DFT results

compound & symmetry & case & experiment & theory & result \\
\hline
tetragonal MgZnSe2 (magnesium zinc selenide) & P-4m2, tetragonal & external pressure of 3 GPa & - & PBEsol on HSE06 bands with spin–orbit coupling & 300 K electron mobility averaged over x, y and z 486.2 cm²/(V s); electron mobility in the ab plane at 300 K 490.9 cm²/(V s); μ_n (∥ c, T = 300 K) 476.8 cm²/(V s); isotropically averaged hole mobility (T = 300 K) 36.58 cm²/(V s); mobility of holes parallel to the basal plane at T = 300 K 37.41 cm²/(V s); μ_h (∥ c, 300 K) 34.92 cm²/(V s) \\
pyrochlore Lu2V2O7 & - & under uniaxial strain of -1.2% in the [110] direction & unstrained Lu2V2O7 (Fd-3m): ordered moment = 0.95 μB (powder, for V, 5 K, SQUID saturation moment per V) & r2SCAN+D3(BJ) & density of electronic states g(E) within roughly 0.4 eV on either side of the Fermi level 0.217 states/eV per atom; spin polarisation in the vicinity of the Fermi level 99.97 %; maximum local spin moment 0.883 Bohr magnetons; strain-induced change in total energy 1.253 meV atom⁻¹; uniaxial normal stress (compression negative) -3.083 GPa \\